Compound  Symmetry  Method  Mean atomic volume [Å3/atom]  measured
indium monoantimonide  Imm2  DFT-PBEsol  26.7  InSb (F-43m): volume 34.12 Å³/atom (diffraction)
Ba2CaReS6  I4/m  PET-OMat-S (machine-learned potential)  25.3  -
Zn₃Al  P6₃/mmc  DFT-PBEsol  14.8  -
LaOBiTe₂  P4/nmm  MACE-MPA-0 (machine-learned potential)  29.6  -
tantalum monoarsenide  I4₁md  DFT-PBEsol  17.1  -
Ga2BAs3  Imm2  PET-OMat-S (machine-learned potential)  20.1  -
Sn₂CdZnO₆  Cm  PBE+D3  13.5  -
aluminum orthotantalate  C2/m  DFT-PBEsol  11.9  volume 11.73 Å³/atom (diffraction)
ordered ZnS₀.₈Se₀.₂  Cm  DFT-PBEsol  19.8  -
2H-lanthanum(II) bromide  P6₃/mmc  PBE+D3(BJ)  32.8  volume 33.71 Å³/atom (diffraction)
spinel copper cobalt sulfide  -  DFT-PBE  15.2  volume 15.14 Å³/atom (diffraction)
InAl₅P₄As₂  Cm  GFN1-xTB (tight binding)  22.2  -
wulfenite (PbMoO4)  I41/a  PET-MAD-S 1.6 (machine-learned potential)  14.9  volume 14.90 Å³/atom (diffraction)
ordered Mg₂Si₀.₇₅Ge₀.₂₅  Pm3̄m  DFT-r2SCAN  21.2  -
TiTaSi4  C2/m  PET-OMAD-S (machine-learned potential)  14.2  -
ordered In₀.₅Ga₀.₅S  R3m  PBE+D3(BJ)  23.7  -
W₃V  Fm3̄m  DFT-PBEsol  15.0  -
Nb₄P₄Se₃S  C2  PET-MAD-S 1.6 (machine-learned potential)  17.1  -
ordered Si₀.₅Ge₀.₅  R3̄m  DFT-PBEsol  21.3  -
Al₃Ga₂As₂P₃  Cm  PET-OMAD-S (machine-learned potential)  21.3  -
ZrTiSi4  P21/m  PET-MAD-S 1.6 (machine-learned potential)  15.4  -
zincblende mercury(II) selenide  F4̄3m  PET-OMat-S+D3(BJ) (machine-learned potential)  29.5  volume 28.15 Å³/atom (diffraction)
BST 50/50  Pmm2  SevenNet-0 (machine-learned potential)  12.9  -
ordered Al₀.₇₅Ga₀.₂₅P  P4̄3m  PET-MAD-S 1.6 (machine-learned potential)  20.5  -
AlGaIn₂N₄  P3m1  PET-OMat-S (machine-learned potential)  13.6  -
PtNi4Al5  P4/mmm  DFT-PBEsol  12.2  -
face-centered cubic platinum  -  DFT-PBEsol  15.0  volume 15.09 Å³/atom (diffraction)
Zn₄HgCdMg₆O₁₂  P1  SevenNet-l3i5+D3(BJ) (machine-learned potential)  12.8  -
VHfS₄  P2/m  PBE+D3(BJ)  18.9  -
NiAs-type SnCu  P63/mmc  DFT-r2SCAN  18.6  volume 19.33 Å³/atom (diffraction)
Li2TaNbO6  R3  PW91  10.9  -
rhombohedral perovskite LaGaO₃  -  DFT-PBEsol  11.7  volume 11.91 Å³/atom (diffraction)